Mg₂RbKP₂ (P4mm, no. 99) was studied in PET-OMat-S (machine-learned potential), where its lattice thermal conductivity at 300 K, averaged over x, y and z equals 2.443 W m-1 K-1, its κL (⊥ c, 300 K) equals 3.220 W m-1 K-1, its c-axis lattice thermal conductivity at 300 K equals 0.889 W m-1 K-1 and its average lattice thermal conductivity of the isotopically pure crystal at 300 K equals 2.472 W m-1 K-1.

Within PET-OMAD-S (machine-learned potential), In3P2Sb (I-4m2) (at 1 GPa) is found to have a lattice thermal conductivity at 300 K, averaged over x, y and z of 10.65 W m-1 K-1, a κL (⊥ c, 300 K) of 12.37 W m-1 K-1 and an average lattice thermal conductivity of the isotopically pure crystal at 300 K of 10.69 W m-1 K-1.

Within DFT (PBEsol), HgMg₃Te₄ (P-43m, no. 215) (remark: doubtful) is found to have a lattice thermal conductivity at 300 K, averaged over x, y and z of 2.066 W m-1 K-1 and an average lattice thermal conductivity of the isotopically pure crystal at 300 K of 2.092 W m-1 K-1.

Zn₂SeTe (P-4m2, no. 115) was studied in PET-OMAD-S (machine-learned potential), where its lattice thermal conductivity at 300 K, averaged over x, y and z equals 12.40 W m-1 K-1, its κL (⊥ c, 300 K) equals 12.64 W m-1 K-1, its c-axis lattice thermal conductivity at 300 K equals 11.91 W m-1 K-1 and its average lattice thermal conductivity of the isotopically pure crystal at 300 K equals 12.84 W m-1 K-1.

InHgAgSe₃ (Cm, no. 8) was studied in DFT (PBEsol) (remark: doubtful: two programs disagree under PBEsol), where its lattice thermal conductivity at 300 K, averaged over x, y and z equals 0.900 W m-1 K-1 and its average lattice thermal conductivity of the isotopically pure crystal at 300 K equals 0.901 W m-1 K-1.

Ga4AsN3 (P-43m) was studied in PET-OMat-S (machine-learned potential) (remark: metallic, and in good metals electrons carry most of the heat; the lattice part leaves out scattering by electrons, so may be too high), where its lattice thermal conductivity at 300 K, averaged over x, y and z equals 24.07 W m-1 K-1 and its average lattice thermal conductivity of the isotopically pure crystal at 300 K equals 24.64 W m-1 K-1.

SnSiO₄ (Cmmm, no. 65) (under +3% shear between [001] and [010]) was studied in PET-OMat-S (machine-learned potential), where its lattice thermal conductivity at 300 K, averaged over x, y and z equals 21.43 W m-1 K-1 and its average lattice thermal conductivity of the isotopically pure crystal at 300 K equals 22.15 W m-1 K-1.

Within PET-OMAD-S (machine-learned potential), CrVO4-type indium vanadate is found to have a lattice thermal conductivity at 300 K, averaged over x, y and z of 9.955 W m-1 K-1 and an average lattice thermal conductivity of the isotopically pure crystal at 300 K of 9.967 W m-1 K-1.

Within DFT (r2SCAN), Mg3ZnO4 (Pmmm) (at 4 GPa) is found to have a lattice thermal conductivity at 300 K, averaged over x, y and z of 25.21 W m-1 K-1 and an average lattice thermal conductivity of the isotopically pure crystal at 300 K of 26.33 W m-1 K-1.

Within DFT (r2SCAN), rutile hafnium oxide (remark: doubtful: two programs disagree under PBEsol) is found to have a lattice thermal conductivity at 300 K, averaged over x, y and z of 28.16 W m-1 K-1, a κL (⊥ c, 300 K) of 24.58 W m-1 K-1, a c-axis lattice thermal conductivity at 300 K of 35.31 W m-1 K-1 and an average lattice thermal conductivity of the isotopically pure crystal at 300 K of 28.33 W m-1 K-1. As measured, HfO2 (monoclinic, P21/c) has a thermal conductivity of 1.14 W/(m K). As measured, HfO2 (phase not stated) has a thermal conductivity of 1.67 W/(m K) (311 K).

SnSSe (Cc, no. 9) was studied in PET-MAD-S 1.6 (machine-learned potential), where its lattice thermal conductivity at 300 K, averaged over x, y and z equals 2.487 W m-1 K-1 and its average lattice thermal conductivity of the isotopically pure crystal at 300 K equals 2.537 W m-1 K-1.

Within DFT (r2SCAN), zincblende aluminum nitride is found to have a lattice thermal conductivity at 300 K, averaged over x, y and z of 309.0 W m-1 K-1 and an average lattice thermal conductivity of the isotopically pure crystal at 300 K of 309.6 W m-1 K-1. In experiments on AlN (P63mc), the thermal conductivity is 285 W/(m K) (300 K).

Within DFT (r2SCAN), Zn₄MgO₅ (I4/mmm, no. 139) (biaxial ε∥ = +0.75%, (100) plane) is found to have a lattice thermal conductivity at 300 K, averaged over x, y and z of 9.917 W m-1 K-1, a κL (⊥ c, 300 K) of 10.71 W m-1 K-1 and an average lattice thermal conductivity of the isotopically pure crystal at 300 K of 10.03 W m-1 K-1.

Within DFT (r2SCAN), platinum disulfide (Fd-3m, no. 227) (remark: doubtful) is found to have a lattice thermal conductivity at 300 K, averaged over x, y and z of 41.64 W m-1 K-1 and an average lattice thermal conductivity of the isotopically pure crystal at 300 K of 42.53 W m-1 K-1. In experiments on PtS2 (P-3m1), the thermal conductivity is 85.6 W/(m K) (film, 4 nm, in the basal plane, 295 K, optothermal Raman).

periclase (magnesium oxide) was studied in PET-OMat-S (machine-learned potential), where its lattice thermal conductivity at 300 K, averaged over x, y and z equals 43.06 W m-1 K-1 and its average lattice thermal conductivity of the isotopically pure crystal at 300 K equals 47.87 W m-1 K-1. Experiment gives it a thermal conductivity of 37.7 W/(m K) (298 K).

Within PET-OMat-S (machine-learned potential), BiRbS₂ (R-3m, no. 166) is found to have a lattice thermal conductivity at 300 K, averaged over x, y and z of 1.304 W m-1 K-1, a κL (⊥ c, 300 K) of 1.444 W m-1 K-1, a c-axis lattice thermal conductivity at 300 K of 1.025 W m-1 K-1 and an average lattice thermal conductivity of the isotopically pure crystal at 300 K of 1.306 W m-1 K-1.